* K9Na3CdBe5F24 (space group R3): r2SCAN+rVV10 E_form -3.21 eV per atom
* Zn8Si18O41(BO3)2 (space group P1, #1): r²SCAN average volume per atom 13.3 Å³ per atom
* ordered W0.5Mo0.5O2 (space group Cmmm, #65), temperature: 300: r2SCAN+U (remark: without scattering by spins) lattice thermal conductivity along the most conductive direction at 300 K (BTE, r2SCAN+U) 65.77 W/m-K, κl,avg (300 K, isotopically pure, BTE, r²SCAN+U) 42.12 W/m-K, κph,a (300 K, r2SCAN+U BTE) 26.75 W/m-K, κ_lat,b (300 K, BTE, r²SCAN+U) 30.24 W/m-K, lattice thermal conductivity along the c axis at 300 K (BTE, r2SCAN+U) 65.77 W/m-K
* Ca2VO4 (space group P2_1/c, #14): r2SCAN+U bulk elastic modulus 101 GPa
* TlNbO3 (thallium niobate) (space group P4mm, #99): r2SCAN+rVV10 average volume per atom 15.2 Å³ per atom
* Nb17V6Tc8O16 (space group I4/mmm): r²SCAN total magnetic moment per atom 0.00 μ_B/atom
* Bi2O2(TeO3) (space group C2): r2SCAN+rVV10 theoretical band gap 2.45 eV [experiment: Bi2O2(TeO3) (Aem2): band gap = 3.21 eV]
* Hf7C5Cl4 (space group P-3m1, #164): r2SCAN, for the best-conducting or the mean polarisation (remark: above a zero of ε1 at 1.97 eV that is too damped to count) lowest plasmon energy ħω_p (highest-conductivity or averaged polarization) 21.60 eV
* BiInS2 (space group P6_3/mmc, #194): r2SCAN+rVV10 average volume per atom 25.4 Å³ per atom
* ScInTeSe (space group R3m, #160): r²SCAN theoretical minimum direct band gap 0.57 eV
* RbPrSe4 (space group C2, #5): r2SCAN+rVV10 frequency of the highest optical mode at q = 0 neglecting LO–TO splitting 222 cm⁻¹, ν (strongest Raman line) 222 cm⁻¹, Raman scattering efficiency of the strongest peak above 50 cm⁻¹ 400852 10⁻⁹ per cm and steradian, area of the dominant Raman line normalised to that of the whole spectrum 66 %, total Raman efficiency S_tot for shifts above 50 cm⁻¹ without LO lines 611670 10⁻⁹ per cm and steradian
* WB (tungsten monoboride) (space group Pnma, #62): r²SCAN bulk elastic modulus 356 GPa [experiment: WB (I41/amd): bulk modulus = 381 GPa (powder, radial X-ray diffraction in a diamond anvil cell to 36 GPa)]
* ordered Sr0.5Ca0.5Te (space group R-3m, #166): r²SCAN mass density 4.54 g/cm³, energy relative to the most stable decomposition products 7 meV per atom, cohesive energy of the solid 4.08 eV per atom
* Bi2ZrO4F2 (space group P2_1/c, #14): AMSET (on r2SCAN's bands) photodiode electron mobility μn 18.4 cm² V⁻¹ s⁻¹, mobility μp of holes in the photodiode material 1.1 cm² V⁻¹ s⁻¹
* Be2ClF7 (space group Ama2, #40): the Bethe-Salpeter equation for an X-ray absorption spectrum (on r2SCAN's bands) BSE absorption cross-section at the first Cl K-edge peak 1.31 Mb
* BaThTe3 (space group Pnma, #62), temperature: 300: Boltzmann equation in PET-MAD, on a structure that the potential relaxed and DFT didn't average lattice thermal conductivity at 300 K from the Boltzmann transport equation with a machine-learned potential 0.70 W/m-K, phonon thermal conductivity in the direction of highest conductivity at 300 K from Boltzmann transport calculations with an ML potential 1.22 W/m-K, lattice contribution to the thermal conductivity at 300 K, minimized over direction (Boltzmann equation, ML interatomic potential) 0.43 W/m-K, lattice thermal conductivity anisotropy ratio κ_max/κ_min at 300 K (BTE, machine-learned potential) 2.85, directionally averaged lattice thermal conductivity κL of the isotopically pure crystal at 300 K from the phonon BTE with an ML potential 0.70 W/m-K, average fractional linewidth Γ/ω at T = 300 K from the phonon BTE with an ML potential 2.30 %
* ZnGaAlGeN4 (space group Pc), (210) surface: r²SCAN surface formation energy 2.00 J/m²
* YOsBeB (space group Pna2_1, #33), temperature: 300, mass of: Os, mass: 101.1: Boltzmann equation in r2SCAN, with Os's mass set to 101.1 relative coherence contribution to the lattice thermal conductivity at 300 K (BTE, r2SCAN, one element's mass changed) 0.56 %, r2SCAN BTE 4ph share of heat-carrying phonon scattering at T = 300 K with mass substitution on one element 6.9 %, phonon mean free path at 50% cumulative lattice thermal conductivity at 300 K (BTE, r2SCAN, one element's mass changed) 85.5 nm, r2SCAN phonon thermal conductivity in the a direction at 300 K from Boltzmann transport theory with one element's mass artificially altered 24.44 W/m-K, phonon thermal conductivity along the b axis at T = 300 K from r²SCAN Boltzmann transport calculations with the mass of one atomic species modified 21.42 W/m-K, lattice thermal conductivity along the c axis at 300 K (BTE, r2SCAN, one element's mass modified) 22.93 W/m-K
* ordered BaHf0.25Ti0.75O3 (space group R3m, #160): r2SCAN, of the electrons alone, at long wavelengths birefringence Δn 0.036, refractive index 2.305
* pyrite-type zinc disulfide(5 1 1) surface: r²SCAN surface formation energy 0.43 J/m²
* Hg6TeO6F6 (space group R-3, #148): HSE theoretical band gap 1.08 eV
* RhIrO4 (space group P-42_1m, #113): r²SCAN E_form -0.98 eV per atom
* ZnSiSb2 (space group I-42d, #122), carriers: electrons: a thermal average over PBEsol's bands (fitted to HSE06's, with spin-orbit coupling) electron conductivity mass m*c from the HSE06 band structure 0.285 m0
* Mg2MnTi3O8 (space group P2_13, #198): r²SCAN E_form -3.00 eV per atom
* PbRh2TiO6 (space group C2/m, #12): HSE theoretical band gap 2.86 eV
* Sc3NCl3 (space group I4132): r²SCAN total magnetic moment per atom 0.00 μ_B/atom
* Pd2GaVO4 (space group R-3m, #166): r²SCAN modulus of rigidity 72 GPa, Young's modulus (Y) 190 GPa
* K2AgAu (space group Cmcm): r2SCAN+rVV10 energy width ΔE of the transparent range above the lowest plasmon resonance 0.00 eV, energy width of the hyperbolic regime 0.21 eV, C*ab 3, color coordinate L* 74, a* -3, b* (yellowness/blueness) -1
* TlScSe2 (space group P6_3/mmc, #194), temperature: 300: Boltzmann equation in r2SCAN directionally averaged lattice thermal conductivity κL at 300 K from the r2SCAN phonon BTE 1.62 W/m-K, smallest principal value of the lattice thermal conductivity tensor at 300 K from the Boltzmann transport equation with r²SCAN 1.04 W/m-K, ratio of maximum to minimum directional lattice thermal conductivity at 300 K from the Boltzmann transport equation with the r2SCAN functional 1.85, average relative linewidth ⟨Γ/ω⟩ at 300 K from the r2SCAN phonon Boltzmann equation 4.70 %, off-diagonal share of the lattice thermal conductivity at 300 K from r2SCAN Boltzmann transport 6.00 %
* Ca2Ir2O7 (space group Fd-3m, #227): r²SCAN E_form -1.79 eV per atom
* Li18ZnNi3Mn4(CO3)8F18 (space group P-1, #2): r²SCAN (remark: the magnetic order is undecided) largest local moment 4.23 μ_B, magnetisation μ0M 0.03 T, energetic preference for ferromagnetism over the lowest-lying alternative ordering -11 meV per magnetic atom
* Ta2Zn3Al14Ge (space group P4/nmm, #129): r²SCAN avg. imaginary dielectric constant from band-to-band transitions (800–2500 nm) 107.8, average C_abs/V of a small sphere in water (λ = 700–1350 nm) 2.0 μm² per μm³, average C_abs/V of a small sphere in water (λ = 400–700 nm) 8.4 μm² per μm³